trippkeite (copper(II) metaarsenite), biaxially strained by +0.75% in the (110) plane
functional: r2SCAN+D3(BJ)
largest spin moment on one atom: 0.676 μB
energy relative to the unstrained cell: 0.471 meV/atom
mean in-plane stress, positive in tension: 0.987 GPa

Co2Pt in C2/m, spins up-up-down-down
functional: r2SCAN+SOC
largest spin moment on one atom: 1.886 μB
largest orbital moment on one atom, in size: 0.062 μB
energy relative to the parallel start: 238.8 meV per Co atom

InFeGaF6 in C2, spins parallel
functional: r²SCAN
largest spin moment on one atom: 3.465 μB

double perovskite La2LiO6Ru, +2% uniaxial strain parallel to [100]
functional: TASK
largest spin moment on one atom: 2.097 μB
expt.: unstrained La2LiO6Ru (P21/c): ordered moment 2.2 μB (for Ru, give or take 0.2, by neutron diffraction)

BaMn2NP in Cmcm, no. 63
functional: mBEEF
remark: not the ground state; doubtful: the result may owe much to the strain of another method's geometry
largest spin moment on one atom: 2.721 μB

TiTcNiAl in F-43m, on the lattice of TiTcPtAl
functional: sX-LDA
remark: doubtful
largest spin moment on one atom: 1.483 μB

Cu2NiO2 in C2/c, no. 15, spiral order, spins rotating in 90° steps
functional: LDA
largest spin moment on one atom: 1.204 μB
energy relative to the parallel start: 28.36 meV per Ni atom

F5SnV in Immm, no. 71, FM
functional: LDA+U
largest spin moment on one atom: 1.840 μB